Simulation summary

compound	space group	method	bulk modulus [GPa]	experiment
LuZn2SbSO5	P1	MACE-MPA-0+D3(BJ) (machine-learned potential)	144	-
BaMg3La2	P4/mmm	DFT-PBEsol	28	-
InAl5As3P3	P3m1	PET-OMAD-S (machine-learned potential)	72	-
Cu2HgSiSSe3	Cm	DFT-PBEsol	72	-
CaAl2P2	R-3m	DFT-PBEsol	71	-
CaAg2S2	P-3m1	DFT (LDA)	80	-
ordered Sr0.25Ca0.75S	P4/mmm	DFT-PBEsol	59	-
LiYPdGe	F-43m	DFT-PBEsol	98	-
AlGa5N6	R3	GFN1-xTB (tight binding)	98	-
MgCdZn2O4	P3m1	DFT-PBEsol	124	-
Mg3BeSeTe3	Pmm2	DFT-PBEsol	44	-
ordered CaZr0.5Ti0.5O3	C2/m	rigid-ion Morse (force field)	184	-
CaCdC4N4S4	C2	PET-OMAD-S (machine-learned potential)	11	-
ordered Mo0.5W0.5SiC2	P3m1	DFT-PBEsol	236	-
MoPAs	C2/m	DFT-PBEsol	178	-
Y2Cu2Ga	Cmmm	MACE-MPA-0 (machine-learned potential)	71	-
cubic TiAl3	-	DFT-r2SCAN	116	TiAl3 (I4/mmm): bulk modulus = 97 GPa (ultrasonic pulse echo)
ordered LaSe0.25S0.75At	Cm	PET-MAD-S 1.6+D3(BJ) (machine-learned potential)	21	-
K2H2S	C2/c	MACE-MPA-0 (machine-learned potential)	21	-
HfPtPd2	P4/mmm	DFT-PBEsol	224	-
W2RuPt	Cmmm	DFT-PBEsol	331	-
GaBAsSb	Cc	DFT-PBEsol	85	-
SrCaMgPSb	Cmc21	PET-MAD-S 1.6 (machine-learned potential)	41	-
V3Mo2Rh	P4/mmm	PET-OMAD-S (machine-learned potential)	221	-